DFT results

| Crystal | Symmetry | Case | Theory | Remark | Result | measured |
|---|---|---|---|---|---|---|
| ordered Mg0.5Hg1.5La | P4/mmm | - | GGA-PBEsol | - | calculated band gap Eg 0.00 eV | - |
| Cd2HgSSe2 | P3m1 | - | GGA-PBEsol | - | bulk modulus 54 GPa | - |
| WOI4 | P-1 | - | HISS+SOC | doubtful: so small a gap may close between the k-points | calculated band gap Eg 0.08 eV | - |
| ordered In2.5Ga0.5PBi2 | C2 | - | PET-OMat-S (machine-learned potential) | - | bulk modulus 37 GPa | - |
| NbTiCN | P4/mmm | constrained to the ZrNbCN lattice | r2SCAN meta-GGA | without LO-TO splitting | top zone-centre optical mode 478 1/cm | - |
| Ca4Ag3AuP4 | Imm2 | - | PET-MAD-S 1.6 (machine-learned potential) | - | cell volume per atom 20.8 Å³ per atom | - |
| CsNaLiAs | R3m | - | HSE06 hybrid DFT | - | a-axis length 4.768 Å; c lattice constant 19.99 Å; D_calc 3.009 g cm⁻³; mean nearest-neighbour distance 2.981 Å | - |
| Ba5P4 | Cmce | -1.5% (001) biaxial strain | GGA-PBEsol | doubtful | low-frequency dielectric constant 26.2 | - |
| NbK2O3F | I4mm | - | DFT-LDA | doubtful: it includes the strain energy of another functional's geometry | ΔHf -2.91 eV per atom | - |
| Ru2Mo3Cr | R-3m | -1.2% (11-20) biaxial strain | GGA-PBEsol | - | lowest optical phonon frequency at Γ (imaginary shown as negative) 70.72 1/cm | - |
| AuKRbSb | P21/m | - | r2SCAN meta-GGA | - | electron effective mass 0.38 m_0 | - |
| Al3CuN2S2 | P-4m2 | - | HISS | - | calculated minimum direct band gap 2.692 eV | - |
| BAl3Sb4 | R3m | under an applied pressure of 1.5 GPa | r2SCAN meta-GGA | - | lowest optical phonon frequency at Γ (imaginary shown as negative) 42.78 1/cm | - |
| Ga3Mg6Si2Ge | C2 | -2.4% (001) biaxial strain | HSE06 hybrid DFT | - | electronic density of states near the Fermi level (within about 0.4 eV) 0.165 states/eV per atom; total energy per atom referenced to zero strain 10.62 meV atom⁻¹; mean in-plane stress (negative in compression) -3.556 GPa | - |
| Tl2CaI4 | C2/m | under an applied pressure of 1 GPa | r2SCAN meta-GGA | - | cell volume per atom 39.2 Å³ per atom | - |
| AsP7S12 | P1 | - | r²SCAN+D3(BJ) | - | mean interatomic distance between phosphorus and its 3 nearest neighbouring atoms 2.136 Å | - |
| Pt3S4O2 | R3 | - | r²SCAN+D3(BJ) | - | direction-averaged hole mass mh (harmonic mean) 0.988 m_0; highest Gamma-point phonon wavenumber of the calculated cell 438.7 1/cm | - |
| MoNa2O2S2 | C2/c | - | HSE06 hybrid DFT | - | average distance from the Na site to its 3 nearest neighbors 2.547 Å | - |
| Cs2SeI4 | I4/mmm | - | GGA-PBEsol | without LO-TO splitting | top zone-centre optical mode 152 1/cm | - |
| Sr2Se3 | I41md | - | PET-OMat-S (machine-learned potential) | - | VRH shear modulus G 14.40 GPa; E_Hill 37.93 GPa; stiffness matrix element C11 64.05 GPa; stiffness matrix element C12 5.98 GPa; stiffness matrix element C13 26.03 GPa; stiffness matrix element C33 74.11 GPa | - |
| Lu4S | R-3m | constrained to the Sc4S lattice | r2SCAN meta-GGA | - | mean nearest-neighbour distance 2.859 Å; d_avg (Lu site to first-shell neighbours) 3.200 Å | - |
| rock-salt gallium monophosphide | - | - | GGA-PBEsol | - | cell volume per atom 16.5 Å³ per atom | GaP (F-43m): volume = 20.24 Å³/atom (diffraction) |
| CMo2 | P-3m1 | - | r2SCAN meta-GGA | - | electronic density of states near the Fermi level (within about 0.4 eV) 0.511 states/eV per atom; highest Gamma-point phonon wavenumber of the calculated cell 652.9 1/cm | - |
| ordered Sr0.5Ca0.5ZnTeO5 | C2 | - | GGA-PBEsol | - | calculated band gap Eg 1.85 eV | - |
| TlAgSe2 | R-3m | (11-20) biaxial strain, ε∥ = +2.4%, ε⊥ = 0 | HSE06 hybrid DFT | doubtful: the cells may differ in a second way, such as a distortion that only some of them made, so their differences needn't come from the stated change; without LO-TO splitting | top zone-centre optical mode 172 1/cm | - |
| Rh (elemental rhodium) | - | - | r2SCAN meta-GGA | - | Hill-averaged Poisson ratio 0.252; longitudinal acoustic velocity (polycrystalline average) 6.394 km s⁻¹; transverse elastic wave velocity in the polycrystal 3.680 km s⁻¹; Debye temperature from elastic constants 507.7 K | Poisson's ratio = 0.26 (fcc, 293 K), longitudinal speed of sound = 6.194 km/s (298 K), transverse speed of sound = 3470 m/s, or 3.47 km/s, Debye temperature = 480 K (fcc) |
| Ga2CuLiSe2S2 | C2 | - | HSE06 hybrid DFT | - | a-axis length 7.838 Å; unit-cell edge length b 10.75 Å; c lattice constant 5.529 Å; D_calc 4.280 g cm⁻³; mean nearest-neighbour distance 2.346 Å; conventional unit cell angle β 134.0 ° | - |
| InHg2AgSe4 | I-42m | - | PBEsol+D3(BJ) | doubtful: it includes the strain energy of another functional's geometry | ΔHf -0.21 eV per atom | - |
| AlN (aluminium nitride) | F-43m | (001) biaxial strain, ε∥ = +2%, ε⊥ = 0 | r2SCAN meta-GGA | - | calculated band gap Eg 3.79 eV | unstrained AlN (zincblende, F-43m): band gap = 5.34 eV |
| TiTe2 (titanium(IV) telluride) | Pbcn | - | GGA-PBEsol | - | electronic density of states near the Fermi level (within about 0.4 eV) 0.619 states/eV per atom; highest Gamma-point phonon wavenumber of the calculated cell 286.1 1/cm | - |
| InB3Sb2As2 | Amm2 | (001) biaxial strain, ε∥ = -4.5%, ε⊥ = 0 | r2SCAN meta-GGA | without LO-TO splitting | top zone-centre optical mode 656 1/cm | - |
| SnInCu | Ima2 | - | r2SCAN meta-GGA | - | calculated band gap Eg 0.00 eV | - |